Computed values

According to PET-OMat-S (machine-learned potential), AgSbSn₂ (P4/mmm) has an elastic stiffness c44 of 4.88 GPa, a Poisson's ratio from the Hill-averaged bulk and shear moduli of 0.434, an aggregate compressional wave velocity V_P of 2.776 km s⁻¹, a speed of sound (shear waves, polycrystal) of 0.946 km s⁻¹ and a Debye temperature derived from elastic moduli of 109.5 K.
At the PET-OMat-S+D3(BJ) (machine-learned potential) level, 3R-WS₂ (R3m) shows an average volume per atom of 17.6 Å³ per atom. When it is measured, the volume is 17.74 Å³/atom (diffraction).
At the r²SCAN level, MgAl2O4 (Cmcm) (+2.25% uniaxial strain along [100]) shows an average volume per atom of 8.7 Å³ per atom. In experiments on unstrained MgAl2O4 (Fd-3m), the volume is 9.42 Å³/atom (diffraction).
At the GGA-PBEsol level, TiMoGe4 (C2/m) (on the lattice of VMoGe4) shows a bulk resistivity at room temperature of 13.7 μΩ·cm.
According to GGA-PBEsol, Mo₂IrNi (Pmmm) has an E_form of -0.16 eV/atom.
At the HSE06 level, Au2In2TeSe3 (P1) shows a calculated band gap E_g of 1.73 eV.
According to GGA-PBEsol, MgIn₂ZrN₄ (I-42m) has a total (electronic + ionic) dielectric constant of 11.9.
According to HSE06+D3(BJ), TiSn2S5Se (P3m1) has a calculated lowest direct bandgap of 0.994 eV and a direction-averaged hole mass m_h (harmonic mean) of 0.224 m_0.
At the GGA-PBEsol level, Heusler ZrCu₂In shows a K_0 of 133 GPa.
At the r²SCAN level, GaPO4 (C2221) shows a Debye temperature derived from elastic moduli of 368.7 K.
According to SOGGA, InGaSb2 (P-4m2) (3 + 3 superlattice) has an average volume per atom of 31.3 Å³ per atom.
According to GGA-PBEsol, MgTaSb (P4/nmm) has an E_form of -0.16 eV/atom.